Simulation summary

| Compound | Symmetry | Case | Functional | Remark | Result | experiment |
|---|---|---|---|---|---|---|
| zircon TbVO4 | - | - | GGA-PBEsol | - | lattice parameter a 7.146 angstrom; c-axis length 6.262 angstrom; crystal density 5.689 g cm⁻³; mean nearest-neighbour distance 1.811 angstrom; mean nearest-neighbour (NN) distance of terbium for a coordination number of 8 2.365 angstrom | a = 7.177, c = 6.329 Å (diffraction) |
| MoCo2B4 | - | (001)-cut slab, ≈12 Å thick, Co → Mn substitution at the outermost Co sites | GGA-PBEsol | - | calculated bandgap energy 0.00 eV | - |
| Li2Co3NbO8 | R-3m | neutral Co vacancy, 28-atom cell | GGA-PBEsol | - | mean outward relaxation of the nearest neighbours around the defect 0.156 angstrom; largest atomic shift in the host crystal 0.309 angstrom | - |
| CaCoNiAs2 | I-4m2 | (1 0 0) facet, 8.0-Å-thick slab | WC | doubtful | largest on-site spin moment 0.025 μ_B | - |